Task: estimate the Stillinger-Weber (force field) result for ordered Cd₀.₂₅Hg₀.₃₇₅Zn₀.₃₇₅Se [#156].
Answer: G_VRH 24.66 GPa, Young's modulus (Voigt–Reuss–Hill average) 64.76 GPa, elastic tensor component C11 100.3 GPa, elastic tensor component C12 43.73 GPa, elastic tensor component C13 36.40 GPa and elastic tensor component C33 88.13 GPa

Task: estimate the SevenNet-0 (machine-learned potential) result for NbRh₂ [#63].
Answer: G_VRH 41.24 GPa, Young's modulus (Voigt–Reuss–Hill average) 115.8 GPa, isotropic Poisson ratio (VRH) 0.404, longitudinal acoustic velocity (polycrystalline average) 4.889 km/s, transverse acoustic velocity v_T in polycrystalline form 1.961 km/s and θ_D^el 265.7 K

Q: What does PET-OMAD-S (machine-learned potential) give for Sc₂PSe [#123]?
A: The G_VRH is 56.56 GPa, the Young's modulus (Voigt–Reuss–Hill average) is 139.6 GPa, the elastic tensor component C11 is 156.0 GPa, the elastic tensor component C12 is 87.87 GPa, the elastic tensor component C13 is 16.36 GPa and the elastic tensor component C33 is 235.4 GPa.

Q: What does PET-OMat-S+D3(BJ) (machine-learned potential) give for ordered Ba₀.₅Ca₀.₅I₀.₂₅Br₁.₇₅ [#8]?
A: The G_VRH is 6.03 GPa, the Young's modulus (Voigt–Reuss–Hill average) is 15.51 GPa and the isotropic Poisson ratio (VRH) is 0.286.

Task: estimate the MACE-MPA-0 (machine-learned potential) result for ordered RbSnP₀.₅Sb₀.₅ [#156].
Answer: G_VRH 14.46 GPa, Young's modulus (Voigt–Reuss–Hill average) 36.68 GPa, elastic tensor component C11 45.39 GPa, elastic tensor component C12 14.39 GPa, elastic tensor component C13 18.15 GPa and elastic tensor component C33 45.05 GPa

Q: What does PET-MAD-S 1.6 (machine-learned potential) give for ordered Cd₀.₂₅Hg₀.₂₅Zn₀.₅Se₀.₇₅Te₀.₂₅ [#1]?
A: The G_VRH is 20.02 GPa, the Young's modulus (Voigt–Reuss–Hill average) is 52.99 GPa, the max. Γ phonon freq. (computed cell) is 209.1 cm^-1, the ΔH_mix relative to Cd₂Zn₂Se₃Te (C2) and Hg₂Zn₂Se₃Te (C2) is -0.472 meV atom⁻¹, the isotropic Poisson ratio (VRH) is 0.324 and the longitudinal acoustic velocity (polycrystalline average) is 3.528 km/s.

Task: estimate the PET-OMAD-S+D3(BJ) (machine-learned potential) result for NaAuSe [#216].
Answer: G_VRH 20.49 GPa, Young's modulus (Voigt–Reuss–Hill average) 55.00 GPa, elastic tensor component C11 79.12 GPa, elastic tensor component C12 47.34 GPa, elastic tensor component C44 24.30 GPa and isotropic Poisson ratio (VRH) 0.342

Q: What does SevenNet-l3i5 (machine-learned potential) give for Mg₂CoPtCu₄ [#139] (remark: not the ground state)?
A: The G_VRH is 48.09 GPa, the Young's modulus (Voigt–Reuss–Hill average) is 129.1 GPa, the elastic tensor component C11 is 218.5 GPa, the elastic tensor component C12 is 73.05 GPa, the elastic tensor component C13 is 120.4 GPa and the elastic tensor component C33 is 165.6 GPa.

Q: What does PET-OMat-S (machine-learned potential) give for LiHgI₃ [#12]?
A: The G_VRH is 4.99 GPa, the Young's modulus (Voigt–Reuss–Hill average) is 13.07 GPa, the max. Γ phonon freq. (computed cell) is 186.0 cm^-1, the isotropic Poisson ratio (VRH) is 0.310, the longitudinal acoustic velocity (polycrystalline average) is 1.870 km/s and the transverse acoustic velocity v_T in polycrystalline form is 0.981 km/s.

Q: What does MACE-MPA-0 (machine-learned potential) give for La₄CuIn₃ [#25]?
A: The G_VRH is 11.97 GPa, the Young's modulus (Voigt–Reuss–Hill average) is 32.42 GPa, the isotropic Poisson ratio (VRH) is 0.354, the longitudinal acoustic velocity (polycrystalline average) is 2.878 km/s, the transverse acoustic velocity v_T in polycrystalline form is 1.367 km/s and the θ_D^el is 145.4 K.

Q: What does SevenNet-0 (machine-learned potential) give for HfV3Ga2N2 [P3m1]?
A: The G_VRH is 43.77 GPa, the Young's modulus (Voigt–Reuss–Hill average) is 119.8 GPa, the elastic tensor component C11 is 212.2 GPa, the elastic tensor component C12 is 134.8 GPa, the elastic tensor component C13 is 125.7 GPa and the elastic tensor component C33 is 178.9 GPa.

Q: What does DFT-PBEsol give for GaAl₂B₂Sb₅ [#160]?
A: The G_VRH is 35.91 GPa, the Young's modulus (Voigt–Reuss–Hill average) is 90.73 GPa, the elastic tensor component C11 is 109.6 GPa, the elastic tensor component C12 is 37.84 GPa, the elastic tensor component C13 is 34.13 GPa and the elastic tensor component C33 is 147.3 GPa.

Q: What does DFT-PBEsol give for ordered Ga₀.₈Al₀.₂Sb [#160]?
A: The G_VRH is 30.84 GPa, the Young's modulus (Voigt–Reuss–Hill average) is 77.27 GPa, the elastic tensor component C11 is 98.32 GPa, the elastic tensor component C12 is 31.66 GPa and the elastic tensor component C13 is 25.97 GPa.

Q: What does PET-OMAD-S (machine-learned potential) give for rock-salt SnTe?
A: The G_VRH is 21.67 GPa, the Young's modulus (Voigt–Reuss–Hill average) is 55.76 GPa, the elastic tensor component C11 is 123.2 GPa, the elastic tensor component C12 is 3.70 GPa, the elastic tensor component C44 is 9.21 GPa and the max. Γ phonon freq. (computed cell) is 77.02 cm^-1.
Measurements on it find a shear modulus of 20.8 GPa (isotropic average of measured elastic constants), a Young's modulus of 51.2 GPa (ultrasonic pulse echo), a C11 of 112.5 GPa (298 K), a C12 of 7.5 GPa (298 K) and a C44 of 11.72 GPa (298 K).

Q: What does SevenNet-0 (machine-learned potential) give for ScTaP₂ [#123]?
A: The G_VRH is 41.16 GPa, the Young's modulus (Voigt–Reuss–Hill average) is 113.0 GPa, the elastic tensor component C11 is 204.3 GPa, the elastic tensor component C12 is 173.6 GPa, the elastic tensor component C13 is 77.72 GPa and the elastic tensor component C33 is 264.4 GPa.

Q: What does PET-OMAD-S (machine-learned potential) give for Cd₂HgS₂Se [#44]?
A: The G_VRH is 14.90 GPa, the Young's modulus (Voigt–Reuss–Hill average) is 41.09 GPa, the isotropic Poisson ratio (VRH) is 0.379, the longitudinal acoustic velocity (polycrystalline average) is 3.551 km/s, the transverse acoustic velocity v_T in polycrystalline form is 1.569 km/s and the θ_D^el is 178.0 K.